Compound & Symmetry & System & Theory & Remark & Result & measured \\
\hline
AlGa2N3 & P3m1, No. 156 & P3m1 chemical order, 17% hetero-pairs & DFT (PBE) & doubtful: it includes the strain energy of another functional's geometry & total energy minus that of the P3m1 configuration in which 33% of pairs are unlike -0.920 meV/atom & - \\
AlMn3Mg2Se8 & R-3m, No. 166 & biaxial ε∥ = +1%, (11-20) plane & DFT (PBEsol) & - & mean atomic volume 22 Å^3/atom & - \\
lanthanum yttrium oxide (LaYO3) & P3m1, No. 156 & biaxial ε∥ = +4.5%, (10-10) plane & mBJ & doubtful & directionally averaged hole effective mass (harmonic mean) 2.381 m0 & - \\
Ba2NiWO6 & Fm-3m & - & PBE+U & - & heat of formation -2.6 eV atom⁻¹ & - \\
Ru2Ir3Si10 & I4/mmm & - & PET-OMat-S (machine-learned potential) & - & Hill-averaged shear modulus GH 40.56 GPa; E_VRH 113.2 GPa; single-crystal elastic constant C11 256.9 GPa; single-crystal elastic constant C12 126.8 GPa; single-crystal elastic constant C13 153.2 GPa; single-crystal elastic constant C33 235.9 GPa & - \\
Nb3Zr3C2N4 & P4mm, No. 99 & biaxial ε∥ = +1.5%, (001) plane & PET-MAD-S 1.6 (machine-learned potential) & - & mean atomic volume 12 Å^3/atom & - \\
LiAgClBr & P4/mmm & - & PBE+D3 & - & frequency of the lowest Γ-point optical mode (negative values denote imaginary frequencies) -120.4 cm-1 & - \\
selenium (Se) & P3121, No. 152 & - & PET-OMAD-S+D3(BJ) (machine-learned potential) & without LO-TO splitting & highest Γ-point phonon frequency 215 cm-1 & highest zone-centre phonon 237 cm⁻¹ (trigonal, A1 Raman) \\
SrFe2ZrO6 & Imm2 & +1% biaxial strain in the (001) plane & MACE-MPA-0 (machine-learned potential) & - & mean atomic volume 12 Å^3/atom & - \\
MoO3 & - & sheet, -2% biaxial strain in its plane & PET-OMat-S (machine-learned potential) & - & strain energy Es 7.159 meV/atom; average in-plane stress (tensile positive) -3.379 N/m & - \\
Sn4SiGe3 & P3m1 & - & DFT (PBEsol) & - & mean atomic volume 28 Å^3/atom & - \\
HfGe2SiO8 & Pmmm & - & SevenNet-l3i5 (machine-learned potential) & - & heat of formation -2.2 eV atom⁻¹ & - \\
wurtzite aluminum antimonide & P63mc, No. 186 & biaxial ε∥ = -2%, (10-10) plane & DFT (PBE) & doubtful & orientationally averaged electronic relative permittivity εr,∞ 11.58 & unstrained AlSb (cubic, F-43m): electronic permittivity 10 \\
Ti2ZrBa3O9 & P4mm, No. 99 & biaxial ε∥ = -1%, (001) plane & SCAN & - & strain energy Es 2.408 meV/atom; mean in-plane stress σ∥ (positive = tensile) -2.911 GPa & - \\
Mn2SrAs2 & P-3m1, No. 164 & - & hybrid DFT (HSE06) & - & total magnetic moment per atom 0.0 μB/atom & - \\
Ni2Lu4C5 & Pmm2, No. 25 & - & DFT (PBE) & - & total magnetic moment per atom 0.0 μB/atom & - \\
SnSi3O8 & C2 & - & rigid-ion Morse (force field) & without LO-TO splitting & highest Γ-point phonon frequency 1057 cm-1 & - \\
ordered Si1.5Ge0.5C & I-4m2, No. 119 & +1.6% [110] uniaxial strain & PET-OMAD-S (machine-learned potential) & - & mean atomic volume 13 Å^3/atom & - \\
Fe2InAgTe4 & I-42m, No. 121 & biaxial ε∥ = -0.75%, (001) plane & MACE-MPA-0 (machine-learned potential) & - & mean in-plane stress σ∥ (positive = tensile) -0.305 GPa & - \\
Al2FeLaO6 & I-42m, No. 121 & - & hybrid DFT (HSE06) & not the ground state & computed VBM–CBM gap 2.4 eV & - \\
ordered W0.25Mo0.75Se0.5Te1.5 & P3m1, No. 156 & biaxial ε∥ = -2.4%, (0001) plane & r2SCAN+rVV10 & - & directionally averaged hole effective mass (harmonic mean) 0.776 m0; strain energy Es 15.66 meV/atom; mean in-plane stress σ∥ (positive = tensile) -4.466 GPa & - \\
AlIn4N2Sb3 & R3m, No. 160 & - & DFT (PBE) & without LO-TO splitting & highest Γ-point phonon frequency 479 cm-1 & - \\
ordered In0.25Ga0.5Al0.25Sb & R3m, No. 160 & +3% [0001] uniaxial strain & DFT (PBEsol) & - & strain energy Es 7.038 meV/atom; σ (uniaxial, tension positive) 2.523 GPa & - \\
ZnCaO2 & R3m, No. 160 & R3m chemical order, 38% hetero-pairs & SevenNet-0 (machine-learned potential) & - & heat of formation -2.1 eV atom⁻¹ & - \\
Pb2Si4CGe5 & P3m1, No. 156 & 4.5 GPa & r2SCAN+rVV10 & - & near-Fermi-level density of states (DOS, window half-width ≈ 0.4 eV) 0.326 states/eV per atom & - \\
AlGaNAs & P1 & - & DFT (PBEsol) & - & mean atomic volume 16 Å^3/atom & - \\
Mn2Ti & P63/mmc, No. 194 & - & SevenNet-l3i5 (machine-learned potential) & - & heat of formation -0.3 eV atom⁻¹ & formation enthalpy -87 kJ/mol (give or take 0.023, at 298 K, by drop calorimetry) \\
CrAu4 & I4/m & -0.5% uniaxial strain along [100] & MACE-MPA-0 (machine-learned potential) & - & strain energy Es 0.098 meV/atom; σ (uniaxial, tension positive) -0.358 GPa & - \\
CuAu-I-type GaAs0.5Sb0.5 & - & - & PBE+D3 & - & mean atomic volume 26 Å^3/atom & - \\
GeSc2Te4 & Cmme, No. 67 & - & DFT (PBEsol) & doubtful: it includes the strain energy of another functional's geometry & energy difference ΔE with respect to the I-4m2 ordered configuration 8.359 meV/atom & - \\
ordered Ga0.5Sc0.5N & P-6m2, No. 187 & - & DFT (PBE) & - & mean atomic volume 13 Å^3/atom & - \\
ordered Cs0.5Rb0.5 & P4/mmm, No. 123 & - & DFT (PBE) & without LO-TO splitting & highest Γ-point phonon frequency 43 cm-1 & - \\